Ni<sub>4</sub>Sn<sub>5</sub>Ge<sub>3</sub> [P-43m], +1.6% uniaxial strain along [001] by DFT-r2SCAN → volume 18.4 A^3/atom
LaAgInGa<sub>2</sub> [C2] by OFR2 → volume 21.7 A^3/atom
VPd<sub>2</sub>Au [P4/mmm], +0.75% uniaxial strain along [100] by DFT-PBEsol → volume 14.7 A^3/atom
La<sub>5</sub>ScIn<sub>2</sub>N<sub>2</sub> [I4/mmm] by DFT-r2SCAN → volume 25.6 A^3/atom
6H-zinc sulfide [P6<sub>3</sub>mc], at 4.5 GPa by Stillinger-Weber (force field) → volume 18.9 A^3/atom [experiment: ZnS (8-layer polytype, P63mc) at ambient pressure: volume = 19.71 Å³/atom (diffraction)]
TaAgZn<sub>2</sub> [P4mm] by r²SCAN+SOC → volume 15.6 A^3/atom
CuMn2InTe4 [I-42m] by DFT-r2SCAN → volume 30.8 A^3/atom
half-Heusler lithium zinc phosphide by DFT-PBEsol → volume 15.1 A^3/atom [experiment: volume = 16.08 Å³/atom (diffraction)]